DD-r2SCANH with spin-orbit coupling run on rhombohedral TlSrI3 (R3c, rhombohedral) finished: theoretical Eg = 4.7 eV
r2SCAN+rVV10 run on Ta2CSe2 (P3m1) finished: density = 10.28 g cm⁻³, E_compound − E_competing phases = -75 meV/atom, E_coh = 6.88 eV per atom, D(EF) = 0.02 per eV per atom
r2SCAN fit to orders, mean field run on tetragonal Ba2Ca2Fe4O9 (I4/mmm, tetragonal), transition: Néel finished: mean-field T_N from exchange constants fitted to magnetic orderings = 993 K
HSE06 run on tetragonal RbFeSe2 (I-4m2, tetragonal) finished: total magnetic moment per atom = 0.0 Bohr magnetons per atom
r²SCAN run on orthorhombic Pb2IF3 (Cmcm, orthorhombic) finished: volume per atom = 25 A^3/atom
r²SCAN run on cubic LiTaIrGa (F-43m, cubic) finished: theoretical Eg = 1.1 eV
r²SCAN run on Gd2Ru3Ir (P63/mmc) finished: total magnetic moment per atom = 2.2 Bohr magnetons per atom
PBE run on orthorhombic CrNiP (Pnma, orthorhombic) finished: total magnetic moment per atom = 0.0 Bohr magnetons per atom; vs lab value: saturation moment per atom = 0.272 μB (polycrystal, 4.2 K, SQUID magnetometry)
r2SCAN+rVV10 run on orthorhombic Cs2Rb2BiH (Cmc2_1, orthorhombic) finished: formation energy per atom = -0.4 eV per atom
r2SCAN+rVV10 run on rhombohedral InSeI (R3m, rhombohedral) finished: E_exf per unit area = 15.0 meV Å⁻²
r²SCAN run on rhombohedral TiMnCuBe3 (R3m, rhombohedral) finished: formation energy per atom = -0.1 eV per atom
r²SCAN run on LaOs2B2 (I4/mmm) finished: density = 10.93 g cm⁻³, E_compound − E_competing phases = 86 meV/atom, E_coh = 6.94 eV per atom, D(EF) = 0.48 per eV per atom
PBEsol run on cubic NdRh6TlB2 (Fm-3m, cubic) finished: volume per atom = 14 A^3/atom
r²SCAN run on NaMg2NiH5 (I4/mcm) finished: formation energy per atom = -0.2 eV per atom
r²SCAN run on monoclinic Na2GeO3 (C2/m, monoclinic) finished: density = 4.43 g cm⁻³, E_compound − E_competing phases = 66 meV/atom, E_coh = 4.31 eV per atom; vs lab value: Na2GeO3 (monoclinic): density = 3.31 g/cm³
r²SCAN run on orthorhombic NpNiSi (Pnma, orthorhombic) finished: volume per atom = 17 A^3/atom
r2SCAN linear response run on orthorhombic KLaRu2O6 (Imm2, orthorhombic), transition: Curie finished: Weiss temperature from linear-response exchange parameters = 728 K, linear-response magnon bandwidth W = 418 meV, magnon stiffness (linear response) = 477 meV Å²
r²SCAN run on monoclinic WRe2Ni2Os (P2_1/m, monoclinic) finished: density = 17.91 g cm⁻³, E_coh = 6.78 eV per atom, D(EF) = 0.596 per eV per atom
r2SCAN+D3 run on monoclinic ordered Cl2BrO (C2, monoclinic) finished: theoretical direct band gap = 2.18 eV
HSEsol run on cubic Tl2HfI6 (Fm-3m, cubic) finished: total magnetic moment per atom = 0.0 Bohr magnetons per atom
r²SCAN run on Mn2SnSe3S (Amm2) finished: maximum altermagnetic spin splitting = 0.30 eV, average altermagnetic spin splitting = 0.060 eV, energy by which the lowest altermagnetic ordering is favored over its best non-AM competitor = 4.6 meV per magnetic atom
an optimally tuned hybrid (PBE-based) run on monoclinic MgAlSiN3 (P2_1, monoclinic) finished: theoretical Eg^dir − Eg (optimally tuned hybrid) = 0.26 eV, tuned short-range exact-exchange mixing parameter = 29.0 %, spread Ω of the Wannier function used in the optimal tuning = 1.36 Å²
r²SCAN run on monoclinic KAgCuO4 (C2/m, monoclinic) finished: formation energy per atom = -0.5 eV per atom
PBE run on rhombohedral Ti3Co7B2 (R-3m, rhombohedral) finished: density = 7.23 g cm⁻³, E_compound − E_competing phases = 84 meV/atom, E_coh = 5.69 eV per atom, D(EF) = 0.72 per eV per atom